Simulation summary

La₃CoGa₃Ge₂ (P31m), neutral Ga-on-La antisite defect (Ga_La), supercell size: 27 atoms, reference: pure elements / DFT-PBEsol / formation energy E_f: 2.27 eV
CdZn₃S₃Te (Cm), (010)-oriented surface, 4.0 Å thick film / DFT-r2SCAN / γ_surf: 0.22 J/m2
RhCu₂Al₃ (P4/mmm), Ge on the Al site (Ge_Al) (next to 6 Al, 4 Cu and 4 Rh), 1 of 12 replaced / r2SCAN+SOC / ΔE_sub: 1.70 eV
MgAl₂B₆, (101̄0) thin film, t_film ≈ 14 Å, surface ∥ parent {11-20}_hex, In replacing the outermost Al / DFT-r2SCAN / vacuum work function: 4.06 eV
Li₂UMo₂O₁₀ (P1̄) / DFT-PBEsol / unit cell dimension a: 5.470 Å / length of lattice vector b: 5.850 Å / c: 8.207 Å; vs experiment: a = 5.346, b = 5.83, c = 8.265 Å (X-ray diffraction, on the paper's own axes)
Sr2NiZn3Ga4 (C222) / DFT-PBEsol / DOS near EF (about ±0.4 eV): 0.475 states/eV per atom
Co₂Si₃, (0001) thin film, film thickness ~9 Å / TM / theoretical bandgap energy: 0.00 eV
LiSc₂BiO₆ (R3), neutral Sc vacancy (V_Sc) (site 2 of 2), supercell size: 40 atoms, reference: pure elements / DFT-r2SCAN / formation energy E_f: 13.31 eV
Ag₂SnSb (P2₁/m), neutral Sn-on-Ag antisite defect (Sn_Ag) (site 2 of 2), supercell size: 32 atoms, reference: pure elements / DFT (LDA) (remark: doubtful: it includes the strain energy of another functional's geometry) / formation energy E_f: -0.06 eV
YbCuPbSe3 (Cmcm) / DFT-PBEsol / DOS near EF (about ±0.4 eV): 2.247 states/eV per atom
Sn2InSbTe5 (Cmc21), sheet, 2 layers / HSE12s / theoretical bandgap energy: 1.14 eV
Al₂Se₅ (C2/m), two-dimensional crystal, 2 ML / DFT (LDA) / VBM depth below vacuum: 5.49 eV
ZrPd5In4 (P4/mmm), (110) surface, 7.1 Å film / DFT-r2SCAN / vacuum work function: 4.38 eV
Co5NiSe8 (I-4m2), neutral Co vacancy (6-fold site), 28-atom cell, from the pure elements / DFT (LDA) (remark: doubtful: it includes the strain energy of another functional's geometry) / formation energy E_f: 1.68 eV
MoGa₃ (P4₂/mnm) / DFT-HSE06 / theoretical widest gap in the density of states around EF: 0.528 eV / theoretical energy gap between occupied and unoccupied states: 0.528 eV
Sn₃GeSi₂ (Cm), Pb on the Sn site (Pb_Sn) (site 2 of 6), 1 of 18 replaced / DFT-r2SCAN / ΔE_sub: 0.50 eV